Computed values

Task: estimate the HISS+SOC result for the (0001) surface of Rh3Ga2Al2 (R-3m) (6.7 Å film).
Answer: computed bandgap 0.0 eV

Task: estimate the HSEsol result for Zr$_3$Ni(100) (Cmcm, no. 63) (8.0 Å film).
Answer: computed bandgap 0.0 eV

Q: What does EV93 give for KNaHg$_2$Br$_6$ (R$\bar{3}$, no. 148)?
A: The computed bandgap is 2.5 eV.

Task: estimate the MS-PBEl result for CoPt4Cu5 (P-1).
Answer: computed bandgap 0.0 eV

Q: What does GGA-PBEsol give for FePt$_2$Zn(110) (P4/mmm, no. 123) (3.9 Å film)?
A: The computed bandgap is 0.0 eV.

Task: estimate the HSE result for Pd$_5$Ag(101) (P4/mmm, no. 123) (10.7 Å film).
Answer: computed bandgap 0.0 eV

Q: What does HSE give for a film with its surfaces parallel to the (101) planes of RhAuIn$_4$ (about 7 Å thick ({111} on the underlying cubic axes), with Tl for the outermost In)?
A: The computed bandgap is 0.0 eV.

Task: estimate the r2SCAN+D3(BJ) result for a two-dimensional crystal of As$_2$OS$_2$ (P1, no. 1) (1 layer).
Answer: computed bandgap 2.1 eV

Q: What does PBE0@PBE give for beta-cristobalite-type GeO$_2$(110) (I$\bar{4}$2d, no. 122) (7.2 Å film)?
A: The computed bandgap is 5.0 eV.
As measured, bulk GeO2 (rutile, P42/mnm) has a band gap of 4.6 eV.

Task: estimate the r²SCAN result for BiF$_3$(100) (Cmcm, no. 63) (9.5 Å film).
Answer: computed bandgap 5.2 eV

Task: estimate the r2SCAN0 result for Ba8Au2P2TeSeS2 (Pm).
Answer: computed bandgap 1.8 eV

Task: estimate the HSE03 result for IrB$_2$(100) (Pmmn, no. 59) (7.8 Å film).
Answer: computed bandgap 0.0 eV

Q: What does GGA-PBEsol give for BaY$_2$NiO$_5$(100) (Immm, no. 71) (3.7 Å film) (remark: not the ground state)?
A: The computed bandgap is 1.0 eV.
As measured, bulk BaY2NiO5 (Immm) has a band gap of 2.3 eV (photoemission and inverse photoemission).

Task: estimate the HSE result for the (100) surface of InAlSe2 (I4/mcm) (12.2 Å film).
Answer: computed bandgap 0.0 eV

Task: estimate the HSE06+D3(BJ) result for a sheet of NbTi2Sn2S10 (C2/m) (2 layers).
Answer: computed bandgap 0.0 eV

Task: estimate the TM result for CePtSi (I4$_1$md, no. 109).
Answer: computed bandgap 0.0 eV
Experiment gives it a band gap of 0 eV (a metal, no gap).

Task: estimate the GGA-PBEsol result for La$_2$NBi (P4/nmm, no. 129).
Answer: computed bandgap 0.0 eV

Task: estimate the DFT-LDA result for AlNbO$_4$ (P2/c, no. 13).
Answer: computed bandgap 3.3 eV

Task: estimate the DSH result for BaZnSe$_2$ (P4$_2$/m, no. 84).
Answer: computed bandgap 3.6 eV

Q: What does HSE give for the (001) surface of MgY2Te4 (C2/m) (13.1 Å film)?
A: The computed bandgap is 0.7 eV.

Q: What does HSE give for the (001) surface of RbBS3 (P21/c) (11.2 Å film)?
A: The computed bandgap is 3.3 eV.

Task: estimate the HSE result for WMoSiGe$_3$(010) (Cm, no. 8) (6.5 Å film).
Answer: computed bandgap 0.0 eV

Q: What does GGA-PBEsol give for MnN(100) (I4/m, no. 87) (11.1 Å film)?
A: The computed bandgap is 0.0 eV.

Task: estimate the HSE result for BaGaAlTe$_4$(100) (P4/nbm, no. 125) (8.4 Å film).
Answer: computed bandgap 2.5 eV